Computed values

We ran HSE06 on ZnO2 (space group Pa-3) (-1.5% uniaxial strain along [111]) and found that its atomic volume is 9.7 Å^3/atom.

We ran TM on Ta2NiSi2 (space group P4/mbm) and found that its atomic volume is 14.1 Å^3/atom.

When trigonal Tl2MnF6 (space group P-3m1, #164) is calculated with PBEsol, the atomic volume is 15.5 Å^3/atom.

As measured, ZrIrSn (P-62m) has a volume of 18.88 Å³/atom (diffraction). When ZrIrSn (space group P-62m) is calculated with r²SCAN, the atomic volume is 19.3 Å^3/atom.

When Pb2TiO4 (space group I4/mmm) (at 3 GPa) is calculated with TM, the atomic volume is 13.8 Å^3/atom.

When monoclinic AuPS2 (space group Pm, #6) is calculated with r²SCAN+D3(BJ), the atomic volume is 21.8 Å^3/atom.

When monoclinic Ge2BiSc3Te8 (space group Pm, #6) is calculated with r²SCAN+rVV10, the atomic volume is 30.4 Å^3/atom.

When tetragonal Ba3LaAu4 (space group P4/mmm, #123) is calculated with PET-OMat-S (machine-learned potential), the atomic volume is 31.5 Å^3/atom.

We ran PBEsol on delta-Pd2Al3 (-1% [1-100] uniaxial strain) and found that its atomic volume is 15.7 Å^3/atom.

We ran r²SCAN on monoclinic Au3In3S3Te2Se (space group Cm, #8) (remark: doubtful: this method may have relaxed the cell to another structure than the given one) and found that its atomic volume is 28.9 Å^3/atom.

We ran HSE06 on cubic Sc4C3 (space group I-43d, #220) (biaxially strained by -0.8% in the (110) plane) and found that its atomic volume is 13.2 Å^3/atom.

When WRuCu (space group I4mm) is calculated with r²SCAN, the atomic volume is 13.8 Å^3/atom.

When rhombohedral Cu3Ag3In2 (space group R-3m, #166) (biaxially strained by -1.5% in the (10-10) plane) is calculated with PBEsol, the atomic volume is 15.7 Å^3/atom.

We ran PBEsol on rhombohedral ordered Sc0.5Al0.5N (space group R-3m, #166) and found that its atomic volume is 9.8 Å^3/atom.

When tetragonal CoNi3Cu4 (space group I4/mmm, #139) (at 15 GPa) is calculated with SevenNet-0 (machine-learned potential), the atomic volume is 10.6 Å^3/atom.

When trigonal Fe2Co3Ga (space group P-3m1, #164) (biaxially strained by +2% in the (0001) plane) is calculated with PBEsol, the atomic volume is 11.4 Å^3/atom.